First-principles data

Measurements on ZnAu (Pm-3m) find a C11 of 147.4 GPa (single crystal, experiment) and a C12 of 133.9 GPa (single crystal, experiment). With PBEsol, we obtain for B2 ZnAu (Pm-3m) a density of states within about 0.2 eV of the Fermi level of 0.233 states/eV per atom, a mean Fermi velocity of 15.22 10⁵ m/s, a shear modulus (Hill average) of 24.02 GPa, a Young's modulus (Hill average) of 68.23 GPa, an elastic constant C11 of 149.7 GPa and an elastic constant C12 of 139.4 GPa.
With PBEsol, we obtain for CsCl-type RuV (+1.8% shear, axes [001] and [110]) a density of states within about 0.2 eV of the Fermi level of 1.533 states/eV per atom, a mean Fermi velocity of 3.127 10⁵ m/s, a Drude plasma energy (mean over directions) of 5.954 eV, a resistivity times mean free path, ρλ (mean over directions) of 5.103 10⁻¹⁶ Ω m², an energy relative to the unstrained cell of 1.494 meV/atom and a shear stress of 2.060 GPa.
With PBEsol, we obtain for BP (Fm-3m) a density of states within about 0.2 eV of the Fermi level of 0.375 states/eV per atom, a mean Fermi velocity of 10.92 10⁵ m/s and an energy relative to the wurtzite structure of 973.4 meV/atom.
With PBEsol, we obtain for VMoN$_2$ (P-6m2) (constrained to the NbVN$_2$ lattice) a density of states within about 0.2 eV of the Fermi level of 0.411 states/eV per atom, a mean Fermi velocity of 3.614 10⁵ m/s, a Drude plasma energy (mean over directions) of 4.191 eV, a Drude plasma energy (in the basal plane) of 5.071 eV, a Drude plasma energy (along c) of 1.120 eV and a resistivity times mean free path, ρλ (mean over directions) of 12.21 10⁻¹⁶ Ω m².
With r2SCAN, we obtain for CdCu (P4/mmm) a density of states within about 0.2 eV of the Fermi level of 0.248 states/eV per atom and a mean Fermi velocity of 14.37 10⁵ m/s.
Calculations on hexagonal close-packed La with PBE (remark: doubtful) yield a density of states within about 0.2 eV of the Fermi level of 1.829 states/eV per atom and a mean Fermi velocity of 3.028 10⁵ m/s.
Calculations on NbTiC (P3m1) with PBEsol yield a density of states within about 0.2 eV of the Fermi level of 0.968 states/eV per atom, a mean Fermi velocity of 2.629 10⁵ m/s, a Drude plasma energy (mean over directions) of 4.199 eV, a Drude plasma energy (in the basal plane) of 4.300 eV, a Drude plasma energy (along c) of 3.989 eV and a resistivity times mean free path, ρλ (mean over directions) of 8.547 10⁻¹⁶ Ω m².
With PBE, we obtain for In$_2$NAs (R3m) a density of states within about 0.2 eV of the Fermi level of 0.184 states/eV per atom and a mean Fermi velocity of 3.552 10⁵ m/s.
With PBEsol, we obtain for EuGe2-type CaSi$_2$ a density of states within about 0.2 eV of the Fermi level of 0.199 states/eV per atom, a mean Fermi velocity of 6.473 10⁵ m/s, a Drude plasma energy (mean over directions) of 3.373 eV, a Drude plasma energy (in the basal plane) of 3.667 eV, a Drude plasma energy (along c) of 2.693 eV and a resistivity times mean free path, ρλ (mean over directions) of 30.50 10⁻¹⁶ Ω m².
Calculations on NbTiHf$_2$N$_4$ (I-4m2) with PBE yield a density of states within about 0.2 eV of the Fermi level of 0.412 states/eV per atom.
Experimentally, Tc (hcp, P63/mmc) has a shear modulus of 123 GPa (polycrystal, 298 K) and a Young's modulus of 322 GPa (polycrystal, 298 K). With r2SCAN, we obtain for Tc (Fm-3m) a density of states within about 0.2 eV of the Fermi level of 1.036 states/eV per atom, a mean Fermi velocity of 7.123 10⁵ m/s, a shear modulus (Hill average) of 145.6 GPa, a Young's modulus (Hill average) of 378.9 GPa, an elastic constant C11 of 459.9 GPa and an elastic constant C12 of 246.4 GPa.
With PBEsol, we obtain for TiMo (Pm-3m) a density of states within about 0.2 eV of the Fermi level of 1.675 states/eV per atom, a mean Fermi velocity of 4.365 10⁵ m/s, a shear modulus (Hill average) of 13.86 GPa, a Young's modulus (Hill average) of 40.57 GPa, an elastic constant C11 of 238.1 GPa and an elastic constant C12 of 159.1 GPa.
With PBEsol, we obtain for L12 ScGa3 (Pm-3m) (-2.25% biaxial strain in the (111) plane) a density of states within about 0.2 eV of the Fermi level of 0.421 states/eV per atom, a Drude plasma energy (mean over directions) of 6.795 eV, a Drude plasma energy (in the basal plane) of 6.684 eV, a Drude plasma energy (along c) of 7.010 eV, a resistivity times mean free path, ρλ (mean over directions) of 9.526 10⁻¹⁶ Ω m² and a resistivity times mean free path, ρλ (in the basal plane) of 10.01 10⁻¹⁶ Ω m².
As measured, Nb (Im-3m) at ambient pressure has a plasma energy of 7.21 eV (from infrared Drude fit, optical) and a product of resistivity and mean free path of 3.7 10⁻¹⁶ Ω m² (the empirical constant of Goodman and Kuhn). With WC, we obtain for Nb (pressure: 3 GPa) a density of states within about 0.2 eV of the Fermi level of 1.474 states/eV per atom, a mean Fermi velocity of 5.765 10⁵ m/s, a Drude plasma energy (mean over directions) of 9.529 eV and a resistivity times mean free path, ρλ (mean over directions) of 3.799 10⁻¹⁶ Ω m².
Experimentally, TaC (Fm-3m) has a plasma energy of 7.9 eV (fit to optical phase data). Calculations on B1 TaC with PBE yield a density of states within about 0.2 eV of the Fermi level of 0.311 states/eV per atom, a mean Fermi velocity of 9.659 10⁵ m/s, a Drude plasma energy (mean over directions) of 8.298 eV and a resistivity times mean free path, ρλ (mean over directions) of 6.960 10⁻¹⁶ Ω m².
Calculations on ordered W$_{0.25}$Mo$_{0.75}$N (P-6m2) with r2SCAN yield a density of states within about 0.2 eV of the Fermi level of 0.334 states/eV per atom, a shear modulus (Hill average) of 236.4 GPa, a Young's modulus (Hill average) of 585.4 GPa, an elastic constant C11 of 662.4 GPa, an elastic constant C12 of 214.0 GPa and an elastic constant C13 of 209.6 GPa.
With PBE, we obtain for cubic Laves phase LaAl2 (Fd-3m) a density of states within about 0.2 eV of the Fermi level of 0.631 states/eV per atom.
With PBEsol, we obtain for rutile-type OsO$_2$ a density of states within about 0.2 eV of the Fermi level of 0.484 states/eV per atom, a shear modulus (Hill average) of 94.67 GPa, a Young's modulus (Hill average) of 258.1 GPa, an elastic constant C11 of 332.7 GPa, an elastic constant C12 of 298.7 GPa and an elastic constant C13 of 240.3 GPa.
With LDA, we obtain for B2 CuPd (uniaxially strained by -1% along [110]) (remark: doubtful) a density of states within about 0.2 eV of the Fermi level of 0.705 states/eV per atom.
Calculations on CaZn2Sb2 (P-3m1) (at 1.5 GPa) with PBEsol yield a density of states within about 0.2 eV of the Fermi level of 0.048 states/eV per atom.
Calculations on Be (P6$_3$/mmc) with LDA yield a density of states within about 0.2 eV of the Fermi level of 0.050 states/eV per atom.
Experimentally, V (Im-3m) has a shear modulus of 46.7 GPa (A2), a Young's modulus of 127 GPa, a C11 of 237 GPa and a C12 of 119 GPa (single crystal, 300 K). Calculations on bcc V with PBEsol yield a density of states within about 0.2 eV of the Fermi level of 1.701 states/eV per atom, a mean Fermi velocity of 4.104 10⁵ m/s, a shear modulus (Hill average) of 36.97 GPa, a Young's modulus (Hill average) of 104.4 GPa, an elastic constant C11 of 294.8 GPa and an elastic constant C12 of 149.6 GPa.
With PBE, we obtain for HfTi$_2$ZrN$_4$ (P4mm) a density of states within about 0.2 eV of the Fermi level of 0.401 states/eV per atom.
With PBEsol, we obtain for AlCuAg (P3m1) a density of states within about 0.2 eV of the Fermi level of 0.305 states/eV per atom, a mean Fermi velocity of 9.201 10⁵ m/s, a shear modulus (Hill average) of 39.35 GPa, a Young's modulus (Hill average) of 106.5 GPa, an elastic constant C11 of 176.5 GPa and an elastic constant C12 of 99.52 GPa.
With LDA, we obtain for rutile IrO$_2$ (ε$_{biax}$ = -1.2% in the (001) plane) a density of states within about 0.2 eV of the Fermi level of 0.461 states/eV per atom.
With PBE, we obtain for hexagonal close-packed Zn a density of states within about 0.2 eV of the Fermi level of 0.200 states/eV per atom and a mean Fermi velocity of 13.72 10⁵ m/s.
Calculations on RuO2 (P42/mnm) (+2.25% uniaxial strain along [110]) with PBE yield a density of states within about 0.2 eV of the Fermi level of 0.604 states/eV per atom, an energy relative to the unstrained cell of 6.744 meV/atom and a uniaxial stress, positive in tension of 8.659 GPa.
Calculations on NbVC (P3m1) with PBEsol yield a density of states within about 0.2 eV of the Fermi level of 0.593 states/eV per atom, a mean Fermi velocity of 2.362 10⁵ m/s, an elastic constant C11 of 428.6 GPa, an elastic constant C12 of 145.6 GPa, an elastic constant C13 of 124.7 GPa and an elastic constant C33 of 420.2 GPa.
With PBEsol, we obtain for alpha-MoB$_2$ (P6/mmm) a density of states within about 0.2 eV of the Fermi level of 0.486 states/eV per atom, a mean Fermi velocity of 6.541 10⁵ m/s, a Drude plasma energy (mean over directions) of 8.338 eV, a Drude plasma energy (in the basal plane) of 7.955 eV, a Drude plasma energy (along c) of 9.054 eV and a resistivity times mean free path, ρλ (mean over directions) of 5.156 10⁻¹⁶ Ω m².
Calculations on Mo$_2$Zr (Fd-3m) (constrained to the ZrZn$_2$ lattice) with r2SCAN yield a density of states within about 0.2 eV of the Fermi level of 0.465 states/eV per atom.
With optB88-vdW, we obtain for GaPdLi$_2$ (F-43m) a density of states within about 0.2 eV of the Fermi level of 0.369 states/eV per atom and a mean Fermi velocity of 8.431 10⁵ m/s.
Calculations on NiAs-type PtSb (P63/mmc) with optB88-vdW yield a density of states within about 0.2 eV of the Fermi level of 0.476 states/eV per atom and a mean Fermi velocity of 7.923 10⁵ m/s.